Computed values

1. foordite Nb2SnO6, structure relaxed at the r²SCAN level: an optimally tuned hybrid with spin-orbit coupling theoretical band gap 3.1 eV [experiment: optical gap 2.33 eV (roughly, with about 2.45 eV in most powders from a flux, at an unstated temperature, by diffuse reflectance)]
2. MnRbCs2H6 [I4/mmm, no. 139]: HSE06 theoretical band gap 0.8 eV
3. YPtSb [F-43m]: revTPSS theoretical band gap 0.5 eV [experiment: band gap 0.16 eV (high-temperature resistivity)]
4. defect pyrochlore AgSbO3, structure relaxed at the r²SCAN level: G₀W₀@r2SCAN theoretical band gap 2.7 eV [experiment: optical gap 2.3 eV (at room temperature, by spectroscopic ellipsometry, on a polished pressed pellet)]
5. Sr4V2O21Se6 [Fdd2, no. 43], structure relaxed at the r²SCAN level: G₀W₀@r2SCAN, plus r2SCAN's shift by spin-orbit coupling theoretical band gap 5.1 eV [experiment: band gap 2.66 eV (powder, UV-vis diffuse reflectance)]
6. arsenopyrite-type RhP2: GW (G₀W₀@r2SCAN) theoretical band gap 0.7 eV [experiment: optical gap 1.0 eV (powder, 298 K, approximate, diffuse reflectance)]
7. Ag3SbS4 [I-42m]: GW (G₀W₀@r2SCAN) theoretical band gap 1.3 eV
8. AlInAg2O4 [P-3m1, no. 164]: GW (G₀W₀@r2SCAN) theoretical band gap 2.4 eV
9. Sr3Ce2PaN6 [C2/m]: HSE06 theoretical band gap 0.5 eV
10. Rh4Ag3CaO12 [Im-3, no. 204]: HSE06 theoretical band gap 0.3 eV
11. RbCdFe2Cl8 [C2/m]: HSE06 theoretical band gap 0.3 eV
12. Co2FeO4 [P4122]: HSE06 theoretical band gap 2.7 eV
13. Sc2Ni2O7 [Fd-3m, no. 227]: GW (G₀W₀@r2SCAN) theoretical band gap 1.5 eV
14. Ir2O2F3 [C2/c]: HSE06 theoretical band gap 0.2 eV
15. BiGeTeO6 [P-31c]: HSE06 theoretical band gap 1.0 eV
16. RuLaSbO6 [P312, no. 149]: r2SCAN theoretical band gap 0.5 eV
17. RhAcSbO6 [P-31c, no. 163]: r2SCAN theoretical band gap 0.3 eV
18. cubic RuSe2: GW (G₀W₀@r2SCAN) theoretical band gap 0.8 eV [experiment: band gap 0.9 eV]
19. PaFe2O4 [C2/m, no. 12]: HSE06 theoretical band gap 0.3 eV
20. V2GaBiS6 [P21/m, no. 11]: HSE06 theoretical band gap 1.7 eV
21. Zr4YO9 [P1, no. 1]: GW (G₀W₀@r2SCAN) theoretical band gap 1.0 eV
22. H-type La2Si2O7: GW (G₀W₀@r2SCAN) theoretical band gap 7.7 eV
23. Cu2CdSnTe4 [I-42m]: GW (G₀W₀@HSE06) theoretical band gap 0.9 eV
24. CuAlTe2 [I-42d], on the r2SCAN+rVV10 structure: G₀W₀@r2SCAN theoretical band gap 2.4 eV [experiment: band gap 2.06 eV (approximate)]